## Lu2SSe2 (P-6m2)
MACE-MPA-0 (machine-learned potential) results
polycrystalline shear modulus in the Voigt-Reuss-Hill approximation: 20.57 GPa
VRH Young's modulus: 55.44 GPa
c11: 106.0 GPa
c12: 77.23 GPa
c13: 6.10 GPa
c33: 154.9 GPa

## ZnGeN2 (R3m), on the lattice of ZnSiN2
PBE+D3(BJ) results
polycrystalline shear modulus in the Voigt-Reuss-Hill approximation: 78.36 GPa
VRH Young's modulus: 212.0 GPa
c11: 363.9 GPa
c12: 176.7 GPa
c13: 161.7 GPa
c33: 432.6 GPa

## Ag2Se (Cmce)
SevenNet-0 (machine-learned potential) results
polycrystalline shear modulus in the Voigt-Reuss-Hill approximation: 7.59 GPa
VRH Young's modulus: 21.77 GPa
E − E(Cmcm): 36.13 meV/atom
Voigt-Reuss-Hill Poisson ratio ν_VRH: 0.434
longitudinal wave speed c_L in a polycrystal: 2.928 km/s
transverse acoustic velocity v_T in polycrystalline form: 0.999 km/s

## Y3Sc2InN6 (P3m1)
GGA-PBEsol results
polycrystalline shear modulus in the Voigt-Reuss-Hill approximation: 117.6 GPa
VRH Young's modulus: 290.6 GPa
c11: 352.4 GPa
c12: 105.1 GPa
c13: 94.74 GPa

## fcc iridium
GFN1-xTB (tight binding) results
polycrystalline shear modulus in the Voigt-Reuss-Hill approximation: 112.3 GPa
VRH Young's modulus: 286.8 GPa
c11: 356.7 GPa
c12: 143.1 GPa
c44: 116.1 GPa
observed: shear modulus 210 GPa (fcc), Young's modulus 520 GPa (fcc), C11 580 GPa (fcc, 298 K), C12 242 GPa (fcc, 298 K), C44 270 GPa (0 K)

## ScNbGa2 (Pmmm)
MACE-MPA-0 (machine-learned potential) results
polycrystalline shear modulus in the Voigt-Reuss-Hill approximation: 56.91 GPa
VRH Young's modulus: 146.5 GPa
Voigt-Reuss-Hill Poisson ratio ν_VRH: 0.287
longitudinal wave speed c_L in a polycrystal: 5.352 km/s
transverse acoustic velocity v_T in polycrystalline form: 2.926 km/s
elastic Debye temperature θ_D: 375.5 K

## MgSbSe3 (R-3)
PET-OMAD-S+D3(BJ) (machine-learned potential) results
polycrystalline shear modulus in the Voigt-Reuss-Hill approximation: 21.77 GPa
VRH Young's modulus: 54.52 GPa
c11: 83.63 GPa
c12: 17.94 GPa
c13: 18.50 GPa
c33: 57.57 GPa

## Hf3Mo3C2N4 (P-3m1)
SevenNet-0 (machine-learned potential) results
polycrystalline shear modulus in the Voigt-Reuss-Hill approximation: 86.30 GPa
VRH Young's modulus: 232.0 GPa
c11: 321.1 GPa
c12: 159.2 GPa
c13: 203.8 GPa
c33: 555.1 GPa

## GeSSe (P3m1)
DFT-LDA results
polycrystalline shear modulus in the Voigt-Reuss-Hill approximation: 14.16 GPa
VRH Young's modulus: 38.10 GPa
c11: 88.33 GPa
c12: 62.02 GPa
c13: 24.31 GPa
c33: 36.27 GPa

## Co2CuAl (P-6m2)
MACE-MPA-0 (machine-learned potential) results
polycrystalline shear modulus in the Voigt-Reuss-Hill approximation: 63.77 GPa
VRH Young's modulus: 166.9 GPa
c11: 224.1 GPa
c12: 121.3 GPa
c13: 83.13 GPa
c33: 288.4 GPa

## PtNi5 (P2/m)
MACE-MPA-0 (machine-learned potential) results
polycrystalline shear modulus in the Voigt-Reuss-Hill approximation: 92.99 GPa
VRH Young's modulus: 244.3 GPa

## Ni2InAl3 (Fmm2)
MACE-MPA-0 (machine-learned potential) results
polycrystalline shear modulus in the Voigt-Reuss-Hill approximation: 46.66 GPa
VRH Young's modulus: 120.5 GPa

## SiSn (Pm-3m)
GFN1-xTB (tight binding) results
polycrystalline shear modulus in the Voigt-Reuss-Hill approximation: 25.63 GPa
VRH Young's modulus: 72.94 GPa
E − E(R-3m): -79.32 meV/atom
Voigt-Reuss-Hill Poisson ratio ν_VRH: 0.423
longitudinal wave speed c_L in a polycrystal: 5.207 km/s
transverse acoustic velocity v_T in polycrystalline form: 1.901 km/s

## AsPO5 (Cc)
MACE-MPA-0 (machine-learned potential) results
polycrystalline shear modulus in the Voigt-Reuss-Hill approximation: 16.83 GPa
VRH Young's modulus: 42.84 GPa

## MnFe4Co3 (Cmm2)
MEAM (force field) results
polycrystalline shear modulus in the Voigt-Reuss-Hill approximation: 68.48 GPa
VRH Young's modulus: 183.6 GPa
Voigt-Reuss-Hill Poisson ratio ν_VRH: 0.340
longitudinal wave speed c_L in a polycrystal: 5.872 km/s
transverse acoustic velocity v_T in polycrystalline form: 2.890 km/s
elastic Debye temperature θ_D: 427.8 K

## VTa2NbC4 (Pmm2)
PET-OMAD-S (machine-learned potential) results
polycrystalline shear modulus in the Voigt-Reuss-Hill approximation: 159.1 GPa
VRH Young's modulus: 403.6 GPa
Voigt-Reuss-Hill Poisson ratio ν_VRH: 0.269
longitudinal wave speed c_L in a polycrystal: 6.777 km/s
transverse acoustic velocity v_T in polycrystalline form: 3.811 km/s
elastic Debye temperature θ_D: 576.6 K